compound	symmetry	case	theory	remark	IP [eV]	measured
β-NaS	P63/mmc	(11-20) surface, 4.5 Å film	GGA-PBE	-	3.5	-
GaNbO4	Cmmm	(010) surface plane, 6.7 Å film	HSE06@PBE	-	8.5	-
PbO	Pmn21	sheet, 3 layers	PBE+D3(BJ)	-	4.6	-
ordered In0.5Ga0.5S	P-3m1	freestanding sheet, 1 layer	rev-vdW-DF2	doubtful	6.7	-
tetragonal BaO2	I4/mmm	(001) surface plane, 10.4 Å film	PW91	-	4.2	-
Ta2O5	Pmmn	(010) surface plane, 19.7 Å film	GGA-PBE	-	5.6	-
MgGeN2	P3m1	(11-20) surface plane, 6.4 Å film	GGA-PBEsol	-	5.1	-
PbBr2	-	freestanding sheet	PW91	-	7.0	-
Te	-	(10-11) film, about 10 Å thick, with S for the outermost Te	r²SCAN	-	5.5	-
zinc-blende GaSb	F-43m	(110) surface, 6.6 Å film	GGA-PBE	-	4.6	ionisation energy 4.91 eV ((110) face)
InSe	-	freestanding sheet	r²SCAN	-	5.7	-
BP	P63/mmc	sheet, 2 layers	rVV10	-	5.2	-
LiBiO3	R-3c	(11-20) surface, 5.5 Å film	LDA	-	7.1	-
Ga3SeS2	C2/m	freestanding sheet, 1 layer	PBEsol+D3	-	6.1	-
SiC	P-6m2	freestanding sheet, 1 layer	HSE	-	5.5	SiC (phase not stated): ionisation energy 6.5 eV (approximate value)
tetragonal gamma-LiAlO2	-	(001) surface plane, 4.7 Å film	HSE06@PBE	-	7.4	-
Tl3Br2I	P-6m2	(11-20) surface plane, 4.5 Å film	HSE03	-	5.6	-
SnPbO2	P4/nmm	freestanding sheet, 1 layer	r²SCAN	doubtful	4.4	-
α-quartz GeO2	-	(0001) surface plane, 7.6 Å film	revTPSS	-	8.3	-
pseudobrookite MgTi2O5	-	(001) surface plane, 15.2 Å film	GGA-PBEsol	-	6.2	-
wurtzite ZnO	P63mc	(11-20) surface, 9.9 Å film	HSE06@PBE	-	7.6	ZnO (P63mc): ionisation energy 7.82 eV (photothreshold)
LiNbO3-type LiTaO3	-	(11-20) surface plane, 7.7 Å film	HSE06@PBE	-	8.2	-
Hf3ZrSe6S2	-	freestanding sheet	rev-vdW-DF2	-	5.9	-
Zn2SeTe	R3m	(11-20) surface, 4.2 Å film	PW91	-	5.7	-
BaAgO2	Cmcm	(001) surface plane, 4.4 Å film	GGA-PBE	-	4.3	-
tetragonal HfO2	-	(100) surface plane, 5.4 Å film	rev-vdW-DF2	-	5.1	-
Sc2TaNbO8	Immm	(001) surface plane, 6.8 Å film	GGA-PBE	-	7.0	-
ordered GaP0.5Sb0.5	Pmn2_1	(100) surface plane, 4.1 Å film	GGA-PBE	-	5.3	-
wurtzite AlP	P63mc	(10-10) surface, 13.4 Å film	HSE06@PBE	-	6.1	-
alpha-YbH2	-	(001) surface plane, 9.8 Å film	GGA-PBEsol	4f levels left out	4.3	-
MoS2	-	freestanding sheet	GGA-PBEsol	-	5.9	-
wurtzite GeC	P6_3mc	(10-10) surface plane, 8.4 Å film, hydrogen-capped	PBE+D3(BJ)	-	4.5	-